Calculated properties

Ru2GeSi (P2_1/m) | MACE-MPA-0 (machine-learned potential) (remark: without LO-TO splitting) | highest zone-center phonon frequency 361 cm-1
In2Ga3AlSb6 (P3m1) | PET-MAD-S 1.6 (machine-learned potential) (remark: without LO-TO splitting) | highest zone-center phonon frequency 316 cm-1
yttrium orthoferrite (YFeO3) (Pm-3m) | PET-OMat-S (machine-learned potential) (remark: without LO-TO splitting) | highest zone-center phonon frequency 693 cm-1
Hf2N2S (P6_3/mmc) | PBEsol (remark: without LO-TO splitting) | highest zone-center phonon frequency 625 cm-1
AlGaP2Se8 (C2) | PBEsol (remark: without LO-TO splitting) | highest zone-center phonon frequency 441 cm-1
GeSi3O8 (Immm), shear strain of +6.75% between the [010] and [100] directions | PBEsol (remark: without LO-TO splitting) | highest zone-center phonon frequency 911 cm-1
BN (P-6m2), -2.4% biaxial strain in the (0001) plane | GFN1-xTB (tight binding) (remark: without LO-TO splitting) | highest zone-center phonon frequency 1405 cm-1; vs measured: unstrained BN (hexagonal, AA' stacking, P63/mmc): highest zone-centre phonon 1366 cm⁻¹ (Raman spectroscopy)
ZrHfN2 (P-6m2) | PET-OMat-S (machine-learned potential) (remark: without LO-TO splitting) | highest zone-center phonon frequency 625 cm-1
LaInV2O8 (I-4m2) | PET-MAD-S 1.6 (machine-learned potential) (remark: without LO-TO splitting) | highest zone-center phonon frequency 912 cm-1
ε-gallium telluride | PBE+D3(BJ) (remark: without LO-TO splitting) | highest zone-center phonon frequency 282 cm-1; vs measured: GaTe (C2/m): highest zone-centre phonon 284 cm⁻¹ (Raman scattering)
Cu2AlGaS4 (I-4), (001) biaxial strain, ε = -1% | PBE (remark: without LO-TO splitting) | highest zone-center phonon frequency 422 cm-1
cubic perovskite strontium titanate, 16 GPa | r2SCAN (remark: without LO-TO splitting) | highest zone-center phonon frequency 636 cm-1; vs measured: SrTiO3 (cubic perovskite, Pm-3m) at ambient pressure: highest zone-centre phonon 546 cm⁻¹ (earlier experimental reports)
Ga2AlAs2Sb (Imm2) | PBEsol (remark: without LO-TO splitting) | highest zone-center phonon frequency 354 cm-1
In5Al2SbAs6 (Imm2) | PET-OMAD-S+D3(BJ) (machine-learned potential) (remark: without LO-TO splitting) | highest zone-center phonon frequency 350 cm-1
Hg2Zn2S3Se (P3m1) | PBEsol (remark: without LO-TO splitting) | highest zone-center phonon frequency 320 cm-1
Ga2AlPAs2 (I-4m2) | PBEsol (remark: without LO-TO splitting) | highest zone-center phonon frequency 387 cm-1
Sb2SeTe2, sheet, biaxially strained in plane by +1.2% | LDA (remark: without LO-TO splitting) | highest zone-center phonon frequency 183 cm-1
antifluorite magnesium stannide (Fm-3m), 3 GPa | r2SCAN (remark: without LO-TO splitting) | highest zone-center phonon frequency 247 cm-1; vs measured: Mg2Sn (antifluorite, Fm-3m) at ambient pressure: highest zone-centre phonon 221 cm⁻¹ (ceramic, 300 K, Raman spectroscopy)
CaH2O2, sheet | PBEsol+U (remark: without LO-TO splitting) | highest zone-center phonon frequency 3799 cm-1
SnZrO3 (R3m), +1% biaxial strain in (0001), no Poisson relaxation | PBEsol (remark: without LO-TO splitting) | highest zone-center phonon frequency 558 cm-1
NbTaMo2 (Fm-3m) | PET-MAD-S 1.6 (machine-learned potential) (remark: without LO-TO splitting) | highest zone-center phonon frequency 204 cm-1
Fe2CoAl (P4/mmm) | EAM (force field) (remark: doubtful: it relaxed to a cell whose proportions differ from the given one's by over 8%; without LO-TO splitting) | highest zone-center phonon frequency 297 cm-1
Au2SnS3 (Cc) | PET-OMat-S (machine-learned potential) (remark: without LO-TO splitting) | highest zone-center phonon frequency 342 cm-1
Sn2GeSe6 (P-31m), +2.4% biaxial strain in the (0001) plane | rev-vdW-DF2 (remark: without LO-TO splitting) | highest zone-center phonon frequency 231 cm-1